Calculated properties

anti-ThCr2Si2-type La2BiO2 was studied in PBEsol, where its elastic shear modulus equals 33 GPa and its elastic modulus (E) equals 85 GPa.
SmNiB3C (space group I-42m) was studied in r2SCAN, where its bulk elastic modulus equals 204 GPa.
CoZnGa2 (space group P42/mnm) was studied in r2SCAN, where its volume equals 15.1 A^3/atom.
Within r2SCAN, LiAg2AuSi2P4 (space group C2) is found to have a bulk elastic modulus of 85 GPa.
Within r2SCAN, Zr2V3Ni (space group R-3m) is found to have a volume of 16.0 A^3/atom.
Within r2SCAN, Sc2(SeO3)3 (space group P63/m) is found to have a net magnetization of 0.00 Bohr magnetons per atom.
Sc3IrSe3 (space group Pm-3m) was studied in r2SCAN, where its net magnetization equals 0.00 Bohr magnetons per atom.
Within r2SCAN+rVV10, ordered KCd0.5Zn0.5P (space group Pmma) is found to have a calculated density of 3.45 g/cm³, a decomposition energy ΔEd (compound minus competing phases) of 19 meV/atom and an atomization energy per atom of 2.50 eV atom⁻¹.
Within r2SCAN, Hf4S (space group P2/c) is found to have a calculated energy band gap of 0.00 eV.
Within HSE06 with independent particles, at long wavelengths, CrNbVO6 (space group P312) (wavelength: 193) is found to have a n(0) (HSE06, IPA) of 2.42 and a HSE06 independent-particle birefringence in the long-wavelength limit of 0.157.
B-Ta2O5 was studied in r2SCAN, where its volume equals 12.0 A^3/atom. Experiment gives Ta2O5 (Pmmm) a volume of 12.73 Å³/atom (diffraction).
Within AMSET without the carriers' screening of phonons (r2SCAN's bands fitted to HSE06's, with spin-orbit coupling), BaNiC2 (space group P4_1) (temperature: 600, bands: hse06, carriers: electrons, doping: 19) is found to have an AMSET-calculated electron mobility μe at 600 K of 11 cm² V⁻¹ s⁻¹, an AMSET-calculated n-type mobility at 600 K along the axis with the second-highest mobility of 9 cm² V⁻¹ s⁻¹, a fraction of electron scattering due to polar phonons in the pure crystal at 600 K of 99 %, a polar optical phonon scattering rate of electrons in the pure crystal at 600 K of 111.9 per ps, an AMSET-calculated mobility at 600 K for an electron concentration of 10¹⁹ cm⁻³ of 10 cm² V⁻¹ s⁻¹ and an AMSET n-type conductivity at 600 K for n = 10¹⁹ cm⁻³ of 16 S/cm.
V2MnOs (space group Fm-3m) was studied in r2SCAN, where its volume equals 13.5 A^3/atom.
Within r2SCAN+rVV10, NH4Zn4RhZr3F24 (space group P1) is found to have a volume of 12.9 A^3/atom.
Ba2HfSi2O8 (space group P4bm) was studied in r2SCAN, where its calculated density equals 5.37 g/cm³, its decomposition energy ΔEd (compound minus competing phases) equals 29 meV/atom and its atomization energy per atom equals 6.61 eV atom⁻¹.
VRuIr6 (space group Fm-3m) was studied in r2SCAN, where its maximum local magnetic moment equals 0.68 μ_B, its magnetisation μ0M equals 0.06 T, its magnitude of the spin polarization at the Fermi level equals 1 % and its FM stabilisation energy against the most favourable competing order equals 20 meV per magnetic atom.